DFT (PBEsol) predicts that InYMgSiO₆ (R3, rhombohedral) has a low-frequency dielectric constant of 37.
optB88-vdW gives Ga₂Cu₂CaLa (P-3m1, trigonal) an electronic density of states near the Fermi level (within about 0.2 eV) of 0.886 states/eV per atom.
DFT (PBEsol) predicts that CuInSn (P21/m) has a lowest zone-center optical phonon frequency (negative if imaginary) of 45.75 cm-1, a λ of 0.473 and an electronic mean free path at T = 300 K of 10.76 nm.
DFT (PBEsol) predicts that ordered In₀.₅Al₀.₅Sb (P-4m2, tetragonal) (+1.6% biaxial strain in the (001) plane) has a lowest zone-center optical phonon frequency (negative if imaginary) of 39.90 cm-1.
OFR2 predicts that Cd₃Be₂S₃Se₂ (R3m, rhombohedral) has a conduction-band effective mass of 0.17 m0.
r2SCAN+rVV10 predicts that CuRuNbTa (P2/m, monoclinic) has a mean atomic volume of 15 Å^3/atom.
EAM (force field) gives cubic Al₃Ti (-0.5% biaxial strain in the (001) plane) a mean atomic volume of 17 Å^3/atom.
HSE06 hybrid DFT gives Sn₂AuSb (R-3m, rhombohedral) an electronic density of states near the Fermi level (within about 0.2 eV) of 0.410 states/eV per atom and a Fermi velocity averaged over the Fermi surface of 10.67 10⁵ m/s.
r2SCAN meta-GGA predicts that SrIn4 (I4/mmm) has an electronic density of states near the Fermi level (within about 0.2 eV) of 0.220 states/eV per atom.
HSE06+D3(BJ) predicts that GaAuTe₂ (P1, triclinic) has a lowest zone-center optical phonon frequency (negative if imaginary) of 23.67 cm-1.
HISS predicts that WGeSi (I4mm, tetragonal) has a Debye characteristic temperature from elastic data of 582.6 K.
DFT (PBEsol) gives Mn₂BaAs₂O (P4/mmm, tetragonal) a mean atomic volume of 18 Å^3/atom.
optB86b-vdW gives V₂Zn₃O₈ (P-1, triclinic) a hole effective mass (harmonic mean over directions) of 2.140 m0.
GAM gives BiInTe₂ (R-3m, rhombohedral) a mean atomic volume of 39 Å^3/atom.
r2SCAN meta-GGA gives SnCN2 (P63/mmc) a mean atomic volume of 16 Å^3/atom.
HSE06 hybrid DFT gives zinc-blende BeO (+2% biaxial strain in the (110) plane) a calculated bandgap of 8.5 eV. Measurements on unstrained BeO (wurtzite, P63mc) find a band gap of 10.6 eV.